How well do first-principles methods describe LiBa3Ir2O9 (P63/mmc)?

### Volume
| source | value | notes |
|---|---|---|
| r²SCAN | 13.83 Å³/atom | calculated |
| GGA-PBEsol | 13.37 Å³/atom | calculated |
| measured | 13.80 Å³/atom | diffraction |